Calculated properties

ordered Hf0.5Ti0.5Se2, two-dimensional crystal by DFT (LDA) (remark: doubtful) => workfunction 5.6 eV
fcc Fe(001) surface (space group Fm-3m), film 3.5 angstroms in thickness by DFT-PBE (remark: not the ground state) => workfunction 4.7 eV [expt.: Fe (γ, Fm-3m): work function 4.31 eV (thermionic)]
TiSi(10-10) surface (space group P63/mmc), film 5.9 angstroms in thickness by DFT (r2SCAN) => workfunction 4.5 eV
Mg2AuCd(110) surface (space group Fm-3m), film 9.4 angstroms in thickness by PBE+D3(BJ) => workfunction 4.1 eV
CrCo, (110) slab, thickness ≈ 9 Å, indexed as {100} in the underlying cubic cell, Mn substituted for the outermost Cr by DFT-PBEsol (remark: doubtful) => workfunction 4.7 eV
TaAsP (space group C2/m), (100) surface, 12.1 Å film by DFT-PBEsol => workfunction 4.7 eV
dhcp Co(0001) surface, film 13.9 angstroms in thickness by DFT (LDA) => workfunction 5.4 eV [expt.: Co (hcp, P63/mmc): work function 5.1 eV ((0001) face, 300 K, photoemission)]
MnFeNi2(100) surface (space group I-4m2), film 5.3 angstroms in thickness by DFT-PBE => workfunction 4.4 eV